Calculated properties

1. hexagonal KAuTe [P6$_3$/mmc]: DFT-PBEsol cell volume per atom 30.7 Å^3/atom; vs experiment: volume 30.36 Å³/atom (diffraction)